Simulation summary

According to DFT-PBEsol, K2NiF4-type C2S has an average volume per atom of 10.5 Å³ per atom. In experiments on Ca2SiO4 (P21/c), the volume is 12.36 Å³/atom (diffraction).
At the DFT (LDA) level, InSiTe$_3$ (space group C2/m, monoclinic) (remark: doubtful: it includes the strain energy of another functional's geometry) shows a heat of formation of -0.17 eV/atom.
According to DFT-HSE06, AgCuZnSiSe$_4$ (space group I-4, tetragonal) (+1% biaxial strain in the (100) plane) has a theoretical E$_{gap}$ of 1.41 eV.
According to HISS, Ca2ZrGeN4 (space group P2/m) (at 4 GPa) has a theoretical smallest direct gap of 2.421 eV.
At the DFT-r2SCAN level, TiZn$_2$Si (space group P4/mmm, tetragonal) shows an average volume per atom of 14.0 Å³ per atom.
According to r²SCAN+rVV10, Ba$_2$SrMg$_2$P$_4$ (space group C2/m, monoclinic) has a heat of formation of -1.18 eV/atom.
According to TPSSh, ordered SrSe$_{0.5}$Te$_{0.5}$ (space group R3m, rhombohedral) (remark: doubtful: it includes the strain energy of another functional's geometry) has a relative energy vs. the R-3m polymorph of 72.59 meV atom⁻¹.
At the DFT-PBEsol level, LiC2HO2 (space group P-1) (+3% uniaxial strain along [100], other dimensions held) shows a ΔE vs. the undeformed cell of 1.305 meV atom⁻¹ and an axial stress under uniaxial loading (tensile positive) of 1.385 GPa.
According to DFT-HSE06, Na$_2$Li$_2$Zn$_2$SeS$_3$ (space group Cm, monoclinic) has a G$_H$ of 23.14 GPa, a Young's modulus E in the Hill approximation of 58.26 GPa, a max. Γ phonon freq. (computed cell) of 456.3 1/cm, a ΔH$_{mix}$ relative to NaLiZnSe$_2$ (P3m1) and NaLiZnS$_2$ (P3m1) of 16.30 meV atom⁻¹, a Poisson's ratio from the Hill-averaged bulk and shear moduli of 0.259 and an isotropic aggregate V$_P$ of 4.726 km/s.
At the MACE-MPA-0 (machine-learned potential) level, Co$_3$Cu (space group I4/mmm, tetragonal) shows a minimum optical phonon frequency ω$_{min}$ at the Γ point (imaginary modes negative) of 164.3 1/cm.
At the r²SCAN+rVV10 level, Ti$_2$ZnCl$_4$ (space group C2/m, monoclinic) (at 2 GPa) (remark: doubtful: the k-mesh, or the interpolation on it, may be too coarse) shows a minimum optical phonon frequency ω$_{min}$ at the Γ point (imaginary modes negative) of 27.00 1/cm.
At the DFT-HSE06 level, SrBiAsO$_6$ (space group P312, trigonal) (remark: doubtful: it includes the strain energy of another functional's geometry) shows a heat of formation of -1.54 eV/atom.
According to MACE-MPA-0 (machine-learned potential), MnCo$_2$Al$_4$ (space group R-3m, rhombohedral) (remark: not the ground state) has a C44 of 69.41 GPa, a Poisson's ratio from the Hill-averaged bulk and shear moduli of 0.253, an isotropic aggregate V$_P$ of 6.871 km/s, a polycrystalline shear wave velocity of 3.953 km/s and a Debye temperature Θ$_D$ from the average sound velocity of 550.9 K.
According to DFT-PBEsol, RbBaAs (space group P6$_3$/mmc, hexagonal) (remark: without LO-TO splitting) has an ω$_{max}$(Γ) of 119 1/cm.
According to PET-OMAD-S (machine-learned potential), ordered Sn$_{1.5}$Ge$_{1.5}$Pb (space group R3m, rhombohedral) has a heat of formation of 0.14 eV/atom.
At the GFN1-xTB (tight binding) level, B$_3$N$_2$P (space group I-4m2, tetragonal) shows an electron band mass of 1.35 mₑ.